PET-OMat-S (machine-learned potential) gives Nb3W6TaMo2 (Immm) a transverse acoustic velocity v_T in polycrystalline form of 2.510 km s⁻¹ and an elastic Debye temperature θ_D of 328.0 K.

DFT-PBEsol gives a (110)-oriented surface of AuSnInSe3 (Cmcm) (11.5 Å film) a specific surface energy of 0.36 J m-2.

DFT (LDA) gives a (100)-oriented surface of YNi2Al2 (I4/mmm) (6.0 Å film) (remark: doubtful: it includes the strain energy of another functional's geometry) a specific surface energy of 1.80 J m-2.

PET-OMAD-S (machine-learned potential) predicts that Ge substituting for W in W2B (tungsten hemiboride) (I4/mcm) (1 in 16) has an energy of substitution of 1.98 eV.

r2SCAN+SOC gives a (100)-oriented surface of Ta2WB2 (P4/mbm) (15.2 Å film) a specific surface energy of 3.94 J m-2.

vdW-DF3-opt2 predicts that AlGaBi2O8 (Immm) has an elastic Debye temperature θ_D of 463.6 K.

vdW-DF gives a (100)-oriented surface of YBO2Se (Cmc21) (5.6 Å film) a computed band-gap energy of 3.09 eV. Experiment gives bulk YBO2Se (Cmc21) a band gap of 3.45 eV (optical).

PET-OMat-S (machine-learned potential) predicts that Ag5AuSn2 (Amm2) has a largest normal-mode wavenumber at the simulation cell's Brillouin-zone center of 149.3 1/cm.

GAM gives a (11-20)-oriented surface of Ca4Ag2ZnGa (R-3m) (7.7 Å film) (remark: doubtful: it includes the strain energy of another functional's geometry) a specific surface energy of 0.69 J m-2.

DFT-r2SCAN gives the neutral Cu vacancy (9-fold site) in La3Cu3Al (P21/m) (28-atom cell, from the pure elements) an E_f of 0.75 eV.

DFT-r2SCAN gives Ag substituting for Ti in TiAl2 (Cmmm) (8.33% Ag) a lattice parameter a of 3.930 Å, a unit-cell parameter b of 12.06 Å, a lattice constant c of 3.998 Å, an avg. dopant–NN distance (12 neighbors) of 2.834 Å and a per-atom volume change ΔV/V_0 of 0.434 %.

PET-OMat-S (machine-learned potential) predicts that Y4TaN5 (I4) (remark: without LO-TO splitting) has a highest phonon wavenumber at q = 0 (without LO–TO splitting) of 502 1/cm.

HSE12s predicts that Y3ZnGa2 (P4/mmm) has a computed band-gap energy of 0.00 eV.

optB88-vdW predicts that Ge substituting for As in ordered Ba0.5Ca0.5As (P-6m2) (1 in 16) has a total magnetization of the cell of 0.919 Bohr magnetons and a largest atomic spin magnetic moment of 0.184 Bohr magnetons.

rev-vdW-DF2 gives Te2PtS6 (C2/m) a volume per atom of 23.3 Å³/atom.

DFT-r2SCAN predicts that In7PAs6 (P1) has a lattice parameter a of 4.301 Å, a unit-cell parameter b of 7.444 Å and a lattice constant c of 12.88 Å.

vdW-DF3-opt2 gives a neutral Y antisite on the In site in YScInAl (P4mm) (32-atom cell) a D(E) averaged from about 0.4 eV below to about 0.4 eV above E_F of 0.770 states/eV per atom.

DFT-r2SCAN predicts that a (111)-oriented surface of fcc neptunium dihydride (5.9 Å film) (remark: not the ground state) has a computed band-gap energy of 0.00 eV.

optB88-vdW gives Pt2AuSn4 (R-3m) a D(E) averaged from about 0.4 eV below to about 0.4 eV above E_F of 0.344 states/eV per atom.

EAM (force field) predicts that a (100)-oriented surface of PtAg3 (I4/mmm) (8.1 Å film) has a specific surface energy of 1.25 J m-2.

DFT-PBEsol predicts that Fe substituting for Cu in wurtzite-stannite Cu2HgSiSe4 (1 in 8) has a computed energy gap between occupied and unoccupied states of 0.000 eV.

DFT-r2SCAN predicts that Ti2Ta2Co3RuAl8 (Fmm2) has a volume per atom of 14.7 Å³/atom.

HISS gives a sheet of ZrP2O6F2 a computed widest DOS gap near the Fermi level E_F of 7.106 eV and a computed energy gap between occupied and unoccupied states of 7.106 eV.

HSEsol predicts that the (11-20) surface of RbLiRuF6 (P312) (7.9 Å film) has a computed band-gap energy of 1.42 eV.

DFT (LDA) predicts that a (110)-oriented surface of GaAl2P3 (C2221) (15.5 Å film) has an electron affinity (EA) of 4.81 eV.

DFT-HSE06 predicts that neutral interstitial As in AsNbO4 (P21) (24-atom cell) has a computed widest DOS gap near the Fermi level E_F of 1.737 eV, a computed energy gap between occupied and unoccupied states of 1.737 eV, a total magnetization of the cell of 1 Bohr magnetons and a largest atomic spin magnetic moment of 0.219 Bohr magnetons.

DFT-HSE06 gives the neutral Si vacancy (site 4 of 10) in ordered Ge0.5Si6.5C (Cm) (32-atom cell, from the pure elements) (remark: doubtful: it includes the strain energy of another functional's geometry) an E_f of 1.86 eV.

EAM (force field) predicts that MgZr2Pt (P4mm) has an elastic stiffness constant C44 of 64.35 GPa, a ν_H of 0.407, a longitudinal wave speed c_L in a polycrystal of 4.134 km s⁻¹, a transverse acoustic velocity v_T in polycrystalline form of 1.635 km s⁻¹ and an elastic Debye temperature θ_D of 200.9 K.

r2SCAN+rVV10 gives Cd substituting for Ga (site 4 of 4) in Ga4Al2BP7 (R3m) (1 in 16) (remark: doubtful: it includes the strain energy of another functional's geometry) an energy of substitution of 1.93 eV.

DFT-PBEsol gives RbTiSe2 (C2/c) a wavenumber of the lowest-lying optical phonon at the Brillouin zone centre (negative if imaginary) of 30.79 1/cm.

DFT-r2SCAN predicts that a (001)-oriented surface of Ti5NbZn6 (Immm) (11.9 Å film) has a D(E) averaged from about 0.2 eV below to about 0.2 eV above E_F of 0.635 states/eV per atom, a spin polarisation in the vicinity of the Fermi level of -3.05 % and a largest atomic spin magnetic moment of 1.327 Bohr magnetons.

MVS gives MgCu2Zn3O6 (P31m) a D(E) averaged from about 0.4 eV below to about 0.4 eV above E_F of 0.404 states/eV per atom, a spin polarisation in the vicinity of the Fermi level of -92.76 % and a largest atomic spin magnetic moment of 0.625 Bohr magnetons.